Simulation summary

We ran PBEsol on delafossite CuYO2(11-20) surface [No. 166] (d_slab = 5.3 Å) and found that its theoretical E_gap is 1.64 eV. Experimentally, bulk CuYO2 (phase not stated) has an optical gap of 3.5 eV.

When Mg3P2 (magnesium phosphide) [No. 224] is calculated with PBE0@PBE, the theoretical E_gap is 2.41 eV. Experiment gives Mg3P2 (Ia-3) a band gap of 1.6 eV (approximate value).

When ordered InP0.5As0.5 [No. 156] is calculated with PBEsol0, the theoretical E_gap is 1.25 eV.

We ran PBE on Mg3Cd2ZnO6 [No. 12] and found that its theoretical E_gap is 1.41 eV.

When KSr2AsI2(11-20) surface [No. 187] (d_slab = 9.0 Å) is calculated with HSE06@PBE, the theoretical E_gap is 1.37 eV.

When the (110) surface of rock-salt SrTe [Fm-3m] (9.4 Å film) is calculated with vdW-DF, the theoretical E_gap is 2.08 eV. In experiments on bulk SrTe (Fm-3m), the smallest direct gap is 3.6 eV (optical spectroscopy).

We ran PBE0 on Al2PAs [P3m1] and found that its theoretical E_gap is 3.13 eV.

When ZrTi5N6 [No. 12] is calculated with WC, the theoretical E_gap is 0.00 eV.

We ran PBE on SnSiO4 [Cmmm] and found that its theoretical E_gap is 1.79 eV.

We ran PBE on ordered Ta0.5Nb0.5Se4(100) surface [No. 89] (d_slab = 5.9 Å) and found that its theoretical E_gap is 0.00 eV.

We ran HSE06@PBE on CdSnI2Br2 [No. 12] and found that its theoretical E_gap is 2.41 eV.

We ran PBE0 on ferroelectric LiNbO3 [R3c] and found that its theoretical E_gap is 5.73 eV. Experiment gives it a band gap of 3.95 eV (optical absorption).

When a sheet of BiScSb2Se2Te4 is calculated with HSE06, the theoretical E_gap is 1.27 eV.

When Cd2PI(11-20) surface [No. 156] (d_slab = 10.9 Å) is calculated with PBEsol+D3, the theoretical E_gap is 0.97 eV.

We ran HSE06@PBE on the (110) surface of AlSb [F-43m] (13.2 Å film) and found that its theoretical E_gap is 1.25 eV. In the lab, bulk AlSb (F-43m) shows a band gap of 1.58 eV (indirect).

We ran PBE on a (11-20) film of In2GaAs3 (thickness ≈ 11 Å, indexed as {110} in the underlying cubic cell, N substituted for the outermost As) and found that its theoretical E_gap is 0.16 eV.